Calculated properties

CHf<sub>2</sub>N<sub>3</sub>Ti<sub>2</sub> [Imm2, orthorhombic], on the lattice of Ti2Nb2CN3 by DFT (r2SCAN) -> resistivity at 300 K 16.3 μΩ cm
Ta<sub>2</sub>NbAl<sub>9</sub> intermetallic [Fmmm, orthorhombic] by DFT (r2SCAN) (remark: doubtful) -> resistivity at 300 K 24.7 μΩ cm
titanium aluminum silicide TiAl<sub>2</sub>Si [I4/mmm, tetragonal] by DFT (r2SCAN) -> resistivity at 300 K 28.9 μΩ cm
Ir2RhZn [I-4m2] by DFT (PBEsol) -> resistivity at 300 K 10.3 μΩ cm
IrPd<sub>3</sub>Al<sub>4</sub> intermetallic [P4/mmm, tetragonal] by DFT (r2SCAN) -> resistivity at 300 K 11.1 μΩ cm
MgV4InN2 [P-6m2] by DFT (r2SCAN) -> resistivity at 300 K 43.0 μΩ cm
KSr<sub>2</sub>Ca<sub>3</sub> intermetallic [P4/mmm, tetragonal] by DFT (PBEsol) -> resistivity at 300 K 20.2 μΩ cm
AlCuGa<sub>2</sub>Ge<sub>2</sub>Sc<sub>3</sub> [Amm2, orthorhombic] by DFT (PBEsol) -> resistivity at 300 K 34.7 μΩ cm
titanium copper antimonide TiCu<sub>2</sub>Sb [P4/mmm, tetragonal] by DFT (r2SCAN) -> resistivity at 300 K 17.7 μΩ cm
CN<sub>2</sub>Nb<sub>3</sub>W [Imm2, orthorhombic] by DFT (r2SCAN) -> resistivity at 300 K 38.1 μΩ cm
zirconium nickel silicide ZrNiSi<sub>2</sub> [P4/nmm, tetragonal] by DFT (r2SCAN) -> resistivity at 300 K 25.5 μΩ cm
NiAuAl<sub>2</sub> intermetallic [P3m1, trigonal] by DFT (r2SCAN) -> resistivity at 300 K 12.4 μΩ cm
YPd2Sn [Fm-3m], at 2.5 GPa by DFT (r2SCAN) -> resistivity at 300 K 93.7 μΩ cm [measured: YPd2Sn (Fm-3m) at ambient pressure: resistivity = 70.45 μΩ cm (polycrystal, 300 K, ac van der Pauw four-probe)]
CNZr<sub>2</sub> [P6<sub>3</sub>/mmc, hexagonal], on the lattice of Nb2CN by DFT (r2SCAN) -> resistivity at 300 K 28.1 μΩ cm
MgScZnNi intermetallic [F-43m, cubic] by DFT (r2SCAN) -> resistivity at 300 K 14.9 μΩ cm
SrAu2AgZn2 [P-3m1] by DFT (r2SCAN) -> resistivity at 300 K 13.6 μΩ cm
HfNb<sub>2</sub>Mo<sub>3</sub> intermetallic [Cmmm, orthorhombic], on the lattice of TaNb2Mo3 by DFT (r2SCAN) -> resistivity at 300 K 12.1 μΩ cm
W<sub>2</sub>Ru<sub>5</sub>Ir intermetallic [Amm2, orthorhombic] by DFT (PBEsol) -> resistivity at 300 K 19.9 μΩ cm
CaCu<sub>2</sub>Ag<sub>2</sub> intermetallic [I4/mmm, tetragonal] by DFT (r2SCAN) -> resistivity at 300 K 7.2 μΩ cm
VNi<sub>2</sub> intermetallic [Immm, orthorhombic], on the lattice of MoNi2 by DFT (PBEsol) -> resistivity at 300 K 20.2 μΩ cm
Ti2NbNi [P4/mmm] by DFT (PBEsol) -> resistivity at 300 K 30.2 μΩ cm
CuAlSn intermetallic [F-43m, cubic] by DFT (r2SCAN) -> resistivity at 300 K 7.6 μΩ cm
CuPSiZr [P4/nmm, tetragonal] by DFT (r2SCAN) -> resistivity at 300 K 15.6 μΩ cm
TiTa<sub>2</sub>W<sub>3</sub> intermetallic [Cmm2, orthorhombic] by DFT (PBEsol) -> resistivity at 300 K 25.0 μΩ cm
HfLi [P4/nmm] by DFT (PBEsol) -> resistivity at 300 K 30.3 μΩ cm
TiAuZn<sub>2</sub> intermetallic [F-43m, cubic], on the lattice of TiPdZn2 by DFT (r2SCAN) -> resistivity at 300 K 33.8 μΩ cm
scandium aluminum oxide Sc<sub>3</sub>AlO [Cmmm, orthorhombic] by DFT (r2SCAN) -> resistivity at 300 K 42.3 μΩ cm
Ti<sub>2</sub>VAu intermetallic [Ama2, orthorhombic] by DFT (r2SCAN) -> resistivity at 300 K 51.2 μΩ cm
CaYGe2 [No. 38] by DFT (r2SCAN) -> resistivity at 300 K 50.2 μΩ cm
tantalum niobium vanadium nitride TaNb<sub>2</sub>V<sub>2</sub>N<sub>5</sub> [P3m1, trigonal] by DFT (PBEsol) (remark: doubtful) -> resistivity at 300 K 32.3 μΩ cm
Ti2GeSi3 [C2] by DFT (PBEsol) -> resistivity at 300 K 11.8 μΩ cm
tantalum titanium carbide TaTi<sub>3</sub>C<sub>4</sub> [Cmmm, orthorhombic] by DFT (r2SCAN) -> resistivity at 300 K 13.8 μΩ cm